Calculated properties

tetragonal HfV$_{2}$H$_{4}$ (space group No. 88) was studied in derived from the RPA on formation and cohesion (on r²SCAN's orbitals), where its random-phase approximation (RPA) formation energy E$_{f}$ normalized per H atom equals -0.475 eV.

Within GW (G₀W₀@r²SCAN), PbSnS2 (space group Pmc21) (start: r²SCAN) is found to have a computed band gap E$_{g}$ of 1.37 eV. When PbSnS2 (Pnma) is measured, the optical gap is 1.05 eV.

Within the RPA on formation and cohesion (on r²SCAN's orbitals), monoclinic AsSe$_{2}$ (space group No. 5) (remark: from grey As) is found to have a RPA-calculated E$_{form}$ of -0.11 eV atom⁻¹.

orthorhombic MnIrO$_{4}$(010) surface (space group No. 65) was studied in DFT (r2SCAN), where its E$_{surf}$ equals 1.05 J/m².

tetragonal Ba$_{3}$Gd$_{2}$O$_{7}$ (space group No. 139) was studied in DFT (r2SCAN), where its shear elastic modulus equals 49.3 GPa and its Young's modulus equals 126 GPa.

Within DFT (r2SCAN), the (21-31) surface of Ti7Ni3 (space group P63mc) (no spin) is found to have an E$_{surf}$ of 2.09 J/m².

Within DFT (r2SCAN), tetragonal Ga$_{2}$GeTe (space group No. 122) is found to have a r2SCAN electronic dielectric constant of 13.57.

δ′-Ti$_{2}$N (space group No. 141) was studied in DFT (r2SCAN), where its shear elastic modulus equals 115 GPa and its Young's modulus equals 287 GPa.

monoclinic Ni$_{3}$Sb$_{2}$Te$_{2}$ (space group No. 8) was studied in DFT-PBEsol, where its formation enthalpy equals -0.26 eV atom⁻¹.

Within DFT (r2SCAN), orthorhombic Pt$_{5}$Ga$_{2}$Al (space group No. 55) is found to have a formation enthalpy of -0.71 eV atom⁻¹.

Within DFT (r2SCAN), orthorhombic TiAl$_{2}$ (space group No. 65) is found to have a bulk elastic modulus of 118 GPa.

The (111) surface of quaternary Heusler MnCoNiSn (space group F-43m) was studied in DFT (r2SCAN), where its E$_{surf}$ equals 1.93 J/m².

orthorhombic Ba$_{4}$FeTaO$_{8}$(100) surface (space group No. 65) was studied in r²SCAN+U, where its E$_{surf}$ equals 0.50 J/m².

MgSnN2 (space group Pna21) was studied in the RPA on the volume (on r²SCAN's orbitals), where its V$_{0}$ (RPA) equals 13.86 Å³/atom.

trigonal BaGdZn$_{2}$Ge$_{2}$(01$\bar{1}$3) surface (space group No. 164) was studied in DFT (r2SCAN), where its WF equals 2.72 eV.

Within DFT (r2SCAN), Sr3Mn2O7 (space group I4/mmm) is found to have a computed direct gap E$_{g}$^dir of 1.14 eV and a computed band gap including spin-orbit coupling of 1.12 eV.

rhombohedral NaBiSe$_{2}$ (space group No. 166) was studied in r²SCAN+rVV10, where its bulk elastic modulus equals 41 GPa.

Within DFT (r2SCAN), tetragonal Ti$_{4}$WC$_{4}$ (space group No. 87) is found to have a shear elastic modulus of 157 GPa and a Young's modulus of 386 GPa.

SmFe2H6 (space group R3m) (spin polarisation off) was studied in DFT (r2SCAN), where its crystallographic density D$_{x}$ equals 6.79 g/cm^3 and its DOS at the Fermi level equals 1.041 per eV per atom.

CaBeO2 (space group P3121) was studied in G₀W₀@r²SCAN, before the exciton, where its computed fundamental gap from G0W0 without electron–hole interaction equals 7.92 eV.

Within PBEsol+DMFT at 600 K with a fixed double counting and no 4f levels on trivalent Ce, paramagnetic, Ce3CoGe3 (space group Imm2) is found to have a DMFT-calculated electronic gap of the paramagnet of 0.0 eV, an equal-time local moment from DMFT of 1.47 μB, a m*/m$_{band}$ (DMFT) of 1.20, a long-time local moment from DMFT of 0.30 μB and an electronic specific heat coefficient γ per formula unit from dynamical mean-field theory of 15.0 mJ/(mol K²).

Within DFT (r2SCAN), tetragonal Ba$_{2}$BeN$_{2}$ (space group No. 139) is found to have a shear elastic modulus of 16 GPa and a Young's modulus of 45 GPa.

tetragonal ordered Mg$_{0.25}$Zn$_{0.75}$Te (space group No. 121) was studied in G₀W₀@HSE06, where its min. E$_{g}$^dir (G0W0, HSE06 start) equals 2.99 eV and its smallest vertical gap relative to the band gap E$_{g}$, both from HSE06-based G₀W₀ equals 0.00 eV. Measurements on Mg0.25Zn0.75Te (alloy, F-43m) find a band gap of 2.4 eV (UV-vis-NIR transmittance).

The (0001) surface of BiPd2Te3 (space group P-3m1) was studied in r²SCAN+rVV10, where its WF equals 4.53 eV.

orthorhombic SrYIn (space group No. 62) was studied in DFT (r2SCAN), where its bulk elastic modulus equals 36 GPa.

Within DFT (r2SCAN), the (321) surface of Nb4FeP (space group I422) is found to have an E$_{surf}$ of 2.53 J/m².

The (110) surface of HgZn3Te4 (space group Pmn21) was studied in DFT (r2SCAN), where its E$_{surf}$ equals 0.22 J/m².

Within DFT (r2SCAN), cubic Ta$_{3}$Sb (space group No. 223) is found to have a shear elastic modulus of 91.8 GPa and a Young's modulus of 239 GPa.

Within DFT (r2SCAN), orthorhombic LuMnSn$_{2}$ (space group No. 55) is found to have a crystallographic density D$_{x}$ of 8.81 g/cm^3, an energy relative to competing phases of -21 meV/atom, an E$_{coh}$ of 3.93 eV atom⁻¹ and a DOS at the Fermi level of 0.46 per eV per atom.

Within hybrid DFT (HSE06), pyrite-type ZnSe$_{2}$ is found to have a computed direct gap E$_{g}$^dir of 2.00 eV.

Within hybrid DFT (HSE06), hexagonal LiBrO$_{4}$·3H$_{2}$O (space group No. 186) is found to have a computed band gap E$_{g}$ of 5.60 eV.

tetragonal ZnGa$_{3}$Sb$_{4}$ (space group No. 121) was studied in DFT (r2SCAN), where its computed band gap E$_{g}$ equals 0.00 eV.